DFT results

Task: estimate the DFT-PBEsol result for La5Ag in No. 123 (+1% equibiaxial strain in (110)).
Answer: DOS within ~0.2 eV of E_F 1.399 states/eV per atom, total energy per atom referenced to zero strain 1.106 meV per atom and avg. in-plane stress (+ = tension) 0.475 GPa

Q: What does DFT (r2SCAN) give for Y2InSbTe6 in No. 8?
A: The computed lowest direct bandgap is 1.046 eV.

Task: estimate the PBEsol+D3(BJ) result for CsKRb2Te2 in No. 164.
Answer: m_e* 0.24 m_e

Task: estimate the hybrid DFT (HSE06) result for RhCuAl2 in No. 123.
Answer: ΔH_f -0.77 eV atom⁻¹

Q: What does evGW0@r2SCAN give for CdHgZn2Se4 in P-42m (on the lattice of CdHgZn2S4)?
A: The computed band-gap energy is 1.72 eV.

Task: estimate the r2SCAN+rVV10 result for MoNAs in No. 36.
Answer: DOS within ~0.2 eV of E_F 0.240 states/eV per atom

Q: What does DFT (r2SCAN) give for Ir2NiGa in No. 123 (remark: without LO-TO splitting)?
A: The highest-frequency Γ mode without LO–TO splitting is 253 cm^-1.

Task: estimate the rVV10 result for HfPt2Se4Te2 in No. 164 (remark: doubtful).
Answer: DOS within ~0.2 eV of E_F 0.316 states/eV per atom

Q: What does DFT-PBEsol give for CsBiF4 in No. 123?
A: The Voigt–Reuss–Hill shear modulus is 25.51 GPa, the polycrystalline Young's modulus (Hill) is 66.84 GPa, the elastic modulus C11 is 109.2 GPa, the elastic modulus C12 is 39.26 GPa and the elastic modulus C13 is 32.92 GPa.

Q: What does DFT-PBEsol give for indium antimonate in No. 141?
A: The Voigt–Reuss–Hill shear modulus is 28.43 GPa, the polycrystalline Young's modulus (Hill) is 79.94 GPa, the elastic modulus C11 is 207.6 GPa, the elastic modulus C12 is 79.42 GPa and the elastic modulus C13 is 110.7 GPa.

Task: estimate the DFT (r2SCAN) result for GePb3C3Sn in No. 8.
Answer: DOS within ~0.4 eV of E_F 0.083 states/eV per atom and ω_max(Γ) of the simulation cell 547.7 cm^-1

Task: estimate the hybrid DFT (HSE06) result for FeCo2Pb in No. 225 (using the FeCo2Ge cell parameters).
Answer: lowest zone-center optical phonon frequency (negative if imaginary) 222.8 cm^-1

Q: What does DFT (r2SCAN) give for Hf5NbPd2 in No. 139?
A: The atomic volume is 19.4 Å3/atom.

Q: What does SCAN+rVV10 give for Be2Si2BiSb3 in No. 5?
A: The ΔH_f is 0.15 eV atom⁻¹.

Experiment gives CdO (Fm-3m) a volume of 12.94 Å³/atom (diffraction).
Task: estimate the DFT (r2SCAN) result for cadmium monoxide in No. 225.
Answer: atomic volume 13.0 Å3/atom

Q: What does HSE03 give for Mg2ZnO3 in No. 139 (external pressure of 8 GPa)?
A: The computed lowest direct bandgap is 5.316 eV.

Q: What does MACE-MPA-0+D3(BJ) (machine-learned potential) give for Ag2ZnTiS3Te in No. 8?
A: The Voigt–Reuss–Hill shear modulus is 11.84 GPa, the polycrystalline Young's modulus (Hill) is 32.95 GPa, the Poisson's ratio (Voigt–Reuss–Hill average) is 0.391, the v_L (polycrystal) is 3.665 km s⁻¹, the shear sound speed (polycrystalline) is 1.548 km s⁻¹ and the Θ_D (elastic) is 182.7 K.

Task: estimate the vdW-DF-C09 result for Y4Au3Li in No. 123 (+1.2% equibiaxial strain in (001)).
Answer: atomic volume 22.6 Å3/atom

Experimentally, unstrained As2Te3 (alpha, monoclinic, C2/m) has a highest zone-centre phonon of 200 cm⁻¹ (powder, 300 K, Raman spectroscopy).
Q: What does rVV10 give for α-diarsenic tritelluride (-1.5% uniaxial strain parallel to [001]) (remark: without LO-TO splitting)?
A: The highest-frequency Γ mode without LO–TO splitting is 181 cm^-1.

Task: estimate the optB88-vdW result for Cd2MgSeTe2 in No. 5.
Answer: computed band-gap energy 0.33 eV

Task: estimate the hybrid DFT (HSE06) result for Ba3ZnO in Pm-3m.
Answer: Poisson's ratio (Voigt–Reuss–Hill average) 0.349, v_L (polycrystal) 2.973 km s⁻¹, shear sound speed (polycrystalline) 1.432 km s⁻¹ and Θ_D (elastic) 149.4 K

Q: What does DFT (r2SCAN) give for Sr2Mg2SiGe in No. 99 (-2.25% uniaxial strain parallel to [110])?
A: The lowest zone-center optical phonon frequency (negative if imaginary) is 94.83 cm^-1.

Task: estimate the DFT (LDA) result for Au2InScSe3S in P1 (remark: doubtful: it includes the strain energy of another functional's geometry).
Answer: ΔH_f -0.59 eV atom⁻¹

Q: What does hybrid DFT (HSE06) give for Hf2TiRu3Fe3Si3 in No. 44?
A: The computed lowest direct bandgap is 1.630 eV.